Ba2Au3Si in Pmm2 by DFT (r2SCAN) => calculated E_g (with SOC) 0.00 eV
cubic ScHfCu2 in Fm-3m, No. 225 by DFT (r2SCAN) => Bader volume averaged over Sc sites 10.9 Å^3, Bader volume averaged over Hf sites 16.1 Å^3, Bader volume averaged over Cu sites 20.1 Å^3
monoclinic Ca8CdTl2 in C2/m, No. 12 by DFT (r2SCAN) => net spin moment μ_S from a spin-orbit calculation 0.25 μB per formula unit
CaCu2AlSi in Imm2 by DFT (r2SCAN) => mean net atomic charge of Ca from Bader analysis 1.38 e, mean net atomic charge of Cu from Bader analysis -0.74 e, mean net atomic charge of Al from Bader analysis 1.47 e, mean net atomic charge of Si from Bader analysis -1.37 e
hexagonal TaVGeC in P63mc, No. 186 by DFT (r2SCAN) => principal EFG component V_zz at the C site 0.13 ×10²¹ V/m², C quadrupolar asymmetry parameter η_Q 0.00
tetragonal SrPd3Te in I4mm, No. 107 by DFT (r2SCAN) => enthalpy of formation -0.64 eV/atom
orthorhombic TaMnAl in Imma, No. 74 by DFT (r2SCAN) (remark: metallic, and in good metals electrons carry most of the heat) => bulk/shear modulus ratio 1.17, longitudinal sound velocity 5.73 km s⁻¹, transverse sound velocity 3.62 km s⁻¹, Debye-averaged speed of sound 3.99 km s⁻¹, characteristic Debye temperature Θ 482 K, minimum lattice thermal conductivity κ_min 1.2 W/(m·K)
monoclinic K3Co2PaO6 in C2/m, No. 12 by r2SCAN+U shifted to the HSE06 gap => RI (long-wavelength limit) 1.90, ε_∞ 3.61, refractive index n (λ = 589 nm) 1.94, zero-frequency electronic birefringence Δn(0) 0.085, Δn at 589 nm 0.096, reciprocal dispersive power 35
FrPaS3 in Pm-3m by r2SCAN with spin–orbit coupling => valence-band split-off energy 0.045 eV, magnitude of the valence-band spin splitting 0.00 meV, valence-band spin-splitting coefficient α 0.00 eV Å, spin-orbit-induced spin splitting in the conduction band 0.00 meV, spin-splitting coefficient α for conduction electrons 0.00 eV Å
orthorhombic Sr2PuO4 in Pbam, No. 55 by r2SCAN+U => V/N 16.2 Å3/atom
RuPt7 in Fm-3m by DFT (r2SCAN) => total DOS at the Fermi energy calculated with SOC 1.43 per eV per atom, atomisation energy per atom including spin-orbit effects 5.24 eV/atom
monoclinic La6SbAs2Te3 in C2/m, No. 12 by r2SCAN+rVV10 => enthalpy of formation -1.84 eV/atom
orthorhombic Mg5AuGa2 in Pbam, No. 55 by DFT (r2SCAN) => g(E_F) 0.31 per eV per atom
rhombohedral Ca3VI8 in R-3m, No. 166 by hybrid DFT (HSE06) => calculated energy band gap 3.92 eV
monoclinic Na2Sr3PaS6 in C2/m, No. 12 by r2SCAN+rVV10 => energy separation to the next valence band of the same spin 2.24 eV, energy separation between the spin-up and spin-down valence-band maxima 2.20 eV
tetragonal Mg4MnPd5 in P4/mmm, No. 123 by DFT (r2SCAN) => V/N 15.5 Å3/atom
tetragonal KRuP in P4/nmm, No. 129 by r2SCAN+rVV10 => magnitude of the Ru quadrupole coupling constant 77.1 MHz, highest nuclear quadrupole resonance frequency of ruthenium 23.1 MHz, principal EFG component V_zz at the P site -1.39 ×10²¹ V/m², P quadrupolar asymmetry parameter η_Q 0.00
tetragonal ordered Hf0.5Ti0.5In in P4/mmm, No. 123 by DFT (r2SCAN) => N_5d(E_F) of Hf in states/(eV·Hf atom) 0.76, N_3d(E_F) of Ti in states/(eV·Ti atom) 0.84, N_5s(E_F) of In in states/(eV·In atom) 0.013, N_5p(E_F) of In in states/(eV·In atom) 0.14
FeSnF4 in P-1 by r2SCAN+U => second-order elastic constant C45 -2.0 GPa, second-order elastic constant C46 -1.6 GPa, second-order elastic constant C56 1.5 GPa
Fe3Pd3Pt2 in Pmmm by DFT (r2SCAN) => volume dependence of the magnetic moment, ∂ln m/∂ln V 0.30, modulus of hydrostatic compression 200 GPa
monoclinic Pb2CuNpO8 in C2/m, No. 12 by DFT (r2SCAN) => calculated energy band gap 0.70 eV
SrCu7Zn5 in Imm2 by DFT (r2SCAN) => absorption cross section per unit volume of a small sphere in water from 400 to 700 nm 21 μm²/μm³, absorption cross section per unit volume of a small sphere in water from 700 to 1350 nm 2.4 μm²/μm³
monoclinic Pd8BiTe2 in C2/m, No. 12 by DFT (r2SCAN) => CIE L* 80, color coordinate a* 0.00, color parameter b* 5, colour coordinate C* (CIELAB) 5
rhombohedral AuSbAs2 in R3m, No. 160 by DFT (r2SCAN) => absorptive part of the interband relative permittivity at 3 eV 5.8, absorptive part of the interband relative permittivity at 5 eV 2.0
Ba3AlF9 in Pnma by DFT (r2SCAN) => V/N 15.9 Å3/atom [observed: volume 16.03 Å³/atom (diffraction)]
Sc5ZrN6 in C2/m by DFT (r2SCAN) => enthalpy of formation -2.18 eV/atom
triclinic Mg4TiN4 in P-1, No. 2 by r2SCAN shifted to the HSE06 gap => photon energy at which the direct absorption coefficient reaches 1 μm⁻¹ 3.38 eV, calculated absorption onset energy minus bandgap 0.60 eV, photon energy at which the direct absorption coefficient reaches 10 μm⁻¹ 3.94 eV, optical absorption coefficient for vertical transitions at a wavelength of 589 nm 0.00 per μm, limiting efficiency of a 0.5-micrometre-thick solar cell based on the direct absorption spectrum 2.6 %
monoclinic ordered PuI0.5Cl1.5 in C2/m, No. 12 by r2SCAN+U => nearest-neighbour Pu–Cl distance 2.83 Å, nearest-neighbour Pu–I distance 3.25 Å
Heusler Cu2HfAl in Fm-3m, No. 225 by DFT (r2SCAN) => second-order elastic constant C11 198 GPa, second-order elastic constant C12 124 GPa, second-order elastic constant C44 80.4 GPa
Ta5RuPt4 in P4/mmm by DFT (r2SCAN) => enthalpy of formation -0.59 eV/atom
orthorhombic Hf2ZrC3 in Pnma, No. 62 by DFT (r2SCAN) => total DOS at the Fermi energy calculated with SOC 0.12 per eV per atom, atomisation energy per atom including spin-orbit effects 7.80 eV/atom
trigonal HoTmO2(CN2) in P3m1, No. 156 by r2SCAN shifted to the HSE06 gap => RI (long-wavelength limit) 1.95, ε_∞ 3.79, refractive index n (λ = 589 nm) 1.98, zero-frequency electronic birefringence Δn(0) 0.332, Δn at 589 nm 0.362, reciprocal dispersive power 39